Simulation summary

r2SCAN meta-GGA run on Mn1 Nb17 O18 (Pmmm, #47) finished: calculated density = 7.12 g/cm3, decomposition energy (negative if stable) = 20 meV/atom, cohesive energy = 6.74 eV/atom, DOS at the Fermi level = 0.33 per eV per atom
r2SCAN meta-GGA run on Al1 Na3 O3 (C2/m, #12), (11-1) facet finished: IP = 4.24 eV
HSE06 hybrid DFT run on BZO (BaZrO3) (P63/mmc, #194) finished: calculated smallest direct band-gap energy Eg,dir = 4.64 eV, calculated fundamental gap including spin–orbit effects = 4.64 eV; vs experiment: BaZrO3 (cubic perovskite, Pm-3m): smallest direct gap 4.89 eV (UV-visible transmittance), band gap 4.8 eV (powder, UV-visible spectroscopy)
HSE06 hybrid DFT run on Lu2 Pb1 S4 (Pnma, #62) finished: calculated smallest direct band-gap energy Eg,dir = 3.12 eV
r2SCANh run on Mg1 O6 Tb2 Zr1 (P21/c, #14) (remark: 4f levels left out) finished: calculated smallest direct band-gap energy Eg,dir = 6.12 eV
HSE06 hybrid DFT run on K1 Rh1 Se2 (R-3m, #166) finished: formation enthalpy = -0.93 eV/atom
r2SCAN meta-GGA run on As16 Ba15 Gd1 K1 Sr7 (P1, #1), (010) facet finished: surface energy γ = 0.41 J m-2
r2SCAN meta-GGA run on Ac4O5Te (P-3m1) finished: average volume per atom = 21.5 Å^3/atom
GGA-PBEsol run on Al7 Ru9 (Pm-3m, #221) finished: formation enthalpy = -0.51 eV/atom
HSE06 hybrid DFT run on Ge1 Lu3 O24 V7 W1 (P1, #1) (remark: the magnetic order is undecided) finished: largest site-resolved magnetic moment = 0.74 μB, saturation magnetisation μ_0M_s = 0.17 T, FM stabilisation energy against the most favourable competing order = -0.3 meV per magnetic atom
r2SCAN meta-GGA run on Pt3 S8 Ta4 Te6 (P-3, #147) finished: calculated density = 7.82 g/cm3, decomposition energy (negative if stable) = 7 meV/atom, cohesive energy = 4.94 eV/atom, DOS at the Fermi level = 0.25 per eV per atom
r2SCAN meta-GGA run on K1 N7 P4 (Pnma, #62), C atom occupying a N lattice site finished: room-temperature linewidth of the acceptor emission band = 0.73 eV
HSE06 hybrid DFT run on Mo1 Se4 W1 (Ama2, #40) finished: calculated smallest direct band-gap energy Eg,dir = 1.70 eV; vs experiment: Mo1 Se4 W1 (alloy, P63/mmc): smallest direct gap 1.6 eV (80 K, reflectance)
r2SCAN meta-GGA run on CsAgF4 (Cmc21) finished: magnetic moment = 0.00 μB per atom
GGA-PBEsol run on Nb5 Te2 Tl2 (I4/mmm, #139) finished: modulus of rigidity = 21 GPa, Young's modulus of elasticity = 56 GPa
HSE06 hybrid DFT run on BiMgTaO6 (P42nm) finished: calculated band-gap energy = 2.68 eV
HSE06 hybrid DFT run on KBa2Pu2O6F (Cmc21) finished: calculated smallest direct band-gap energy Eg,dir = 2.65 eV, calculated fundamental gap including spin–orbit effects = 2.56 eV
r2SCAN meta-GGA run on Ba1 Ir2 P2 (C2/c, #15) finished: modulus of rigidity = 55 GPa, Young's modulus of elasticity = 146 GPa
r2SCAN meta-GGA run on C2 Hf3 Hg2 N2 Zr2 (R-3m, #166) finished: formation enthalpy = -1.19 eV/atom
r2SCAN+U run on Ba7 Bi1 Cu4 Ir4 O24 (P-4, #81) finished: calculated density = 8.00 g/cm3, decomposition energy (negative if stable) = 25 meV/atom
r2SCAN+rVV10 run on magnesium gallium selenide (MgGa2Se4) (Pbam, #55) finished: formation enthalpy = -0.87 eV/atom
r2SCAN meta-GGA run on Ru5 Sc3 Si1 (R-3m, #166) finished: average volume per atom = 15.9 Å^3/atom
r2SCAN meta-GGA run on Ir4 Na5 O12 (P-1, #2) finished: formation enthalpy = -1.22 eV/atom
r2SCAN meta-GGA run on Ti4RuSe8 (P-3m1) finished: formation enthalpy = -1.16 eV/atom